Simulation summary

| Formula | Space group | Case | Functional | Remark | Result | measured |
|---|---|---|---|---|---|---|
| HfZrGe2O8 | I-4 | +3% biaxial strain in the (001) plane, other dimensions held | PBE | - | mean in-plane stress, positive in tension 14.49 GPa | - |
| WMoS4 | P-6m2 | +2.4% biaxial strain in the (0001) plane | GFN1-xTB (tight binding) | doubtful: it relaxed to a cell whose proportions differ from the given one's by over 8% | calculated smallest direct gap 0.878 eV | unstrained WMoS4 (alloy, P63/mmc): smallest direct gap 1.85 eV (photoluminescence) |
| TiHf2S4Se2 | P-3m1 | - | AM05 | doubtful: it includes the strain energy of another functional's geometry | formation energy -1.40 eV/atom | - |
| MoW3Se8 | - | 2D form, in-plane ε_xx = ε_yy = +2% | r2SCAN | - | energy relative to the unstrained cell 11.34 meV/atom; mean in-plane stress, positive in tension 2.826 N/m | - |
| AuGaF4 | Cmmm | - | LDA | - | calculated band gap 0.25 eV | - |
| WMo3S6Se2 | P-6m2 | +0.75% uniaxial deformation along [11-20] | PBE+D3(BJ) | - | lattice constant c 24.44 Å; density 6.338 g/cm³; mean distance to the nearest neighbour 2.432 Å; shortest distance from S to its first shell of neighbours 2.404 Å; longest distance from S to its first shell of neighbours 2.411 Å; mean transverse strain -0.138 % | - |
| Sr2NbRuO6 | P4/mcc | - | SevenNet-0 (machine-learned potential) | - | highest zone-centre vibration of the computed cell 716.3 cm⁻¹; energy relative to the I4/m order 14.44 meV/atom | - |
| W3Nb | Pm-3m | - | PBEsol | - | lowest optical phonon at the zone centre (negative if imaginary) 105.4 cm⁻¹ | - |
| Pt2Si3 | P63/mmc | - | r2SCAN | - | lowest optical phonon at the zone centre (negative if imaginary) -26.05 cm⁻¹ | - |
| RuSi2 | Fm-3m | - | vdW-DF-cx | - | density of states within about 0.2 eV of the Fermi level 0.774 states/eV per atom; mean Fermi velocity 5.372 10⁵ m/s | - |
| Ni3Cu3Sn2 | Amm2 | - | MACE-MPA-0 (machine-learned potential) | - | volume 13.6 Å³/atom | - |
| ZrTi3O8 | C222 | +1.5% uniaxial strain along [010], other dimensions held | rev-vdW-DF2 | doubtful | hole mass (harmonic mean over directions) 2.835 m_e | - |
| In2GaAl2N5 | R3m | - | PET-OMat-S (machine-learned potential) | - | shear modulus (Hill average) 82.87 GPa; Young's modulus (Hill average) 210.0 GPa; elastic constant C11 272.2 GPa; elastic constant C12 86.87 GPa; elastic constant C13 74.77 GPa; elastic constant C33 340.3 GPa | - |
| LuInAl2As4 | P4/mmm | at the lattice parameters of ScInAl2As4 | r2SCAN | - | density of states within about 0.2 eV of the Fermi level 0.271 states/eV per atom | - |
| TiCrC2 | P4/mmm | - | PBE | not the ground state; without LO-TO splitting | highest zone-center phonon 707 cm-1 | - |
| RuCoIrTiSi8 | Pmm2 | at the lattice parameters of RuCoIrNiSi8 | PBE | - | density of states within about 0.4 eV of the Fermi level 0.397 states/eV per atom | - |
| rock-salt GaN | - | +0.8% uniaxial deformation along [111] | HSE06@PBE | - | calculated smallest direct gap 3.315 eV | unstrained GaN (wurtzite, P63mc): band gap 3.4 eV (at Γ) |
| Nb5MoC3N3 | P3m1 | +1.5% biaxial (0001) strain at constant perpendicular cell length | PBE | - | density of states within about 0.4 eV of the Fermi level 0.470 states/eV per atom; energy relative to the unstrained cell 10.49 meV/atom; mean in-plane stress, positive in tension 10.19 GPa | - |
| YAl2N3 | P21/m | - | PET-OMat-S (machine-learned potential) | - | formation energy -1.25 eV/atom | - |
| InAlSb2 | P3m1 | - | PBEsol | - | volume 31.6 Å³/atom | - |
| Mo6PtAl | Pm-3 | -1% uniaxial strain along [001] | PBE | - | calculated band gap 0.00 eV | - |
| KNbS3 | R3m | - | MACE-MPA-0+D3(BJ) (machine-learned potential) | - | elastic constant C11 77.47 GPa; elastic constant C12 47.35 GPa; elastic constant C13 34.69 GPa; elastic constant C33 75.99 GPa; elastic constant C44 -0.80 GPa | - |
| Mg14CuMnO16 | P4/mmm | - | r2SCAN | - | magnetic moment 0.16 μB/atom | - |
| Li2GaAl3 | Pmmm | - | PET-OMat-S (machine-learned potential) | - | formation energy 0.11 eV/atom | - |
| VCoSi | F-43m | -3% biaxial strain in the (001) plane, other dimensions held | GW (G₀W₀@PBEsol) | - | calculated smallest direct gap 1.625 eV | - |
| ScInN2 | R-3m | - | r2SCAN | - | electron effective mass 0.47 m_e | - |
| HfNb2TiO8 | Cmm2 | - | MACE-MPA-0 (machine-learned potential) | - | volume 12.1 Å³/atom | - |
| Ta3W3N4 | P4mm | - | LAK | doubtful: it includes the strain energy of another functional's geometry | formation energy -0.65 eV/atom | - |
| HfZr3C4 | Pm-3m | -2% uniaxial deformation along [111] | SevenNet-0 (machine-learned potential) | - | energy relative to the unstrained cell 5.168 meV/atom; uniaxial stress, positive in tension -6.294 GPa | - |
| CrWN2 | Pmm2 | +1% uniaxial strain along [010] | MACE-MPA-0 (machine-learned potential) | - | volume 9.1 Å³/atom | - |
| InB7N8 | Cmm2 | at 4 GPa | rev-vdW-DF2 | - | volume 9.0 Å³/atom | - |
| NbWMoSi6 | Fmm2 | +1.6% isotropic strain within the (001) plane | PBEsol | - | volume 14.1 Å³/atom | - |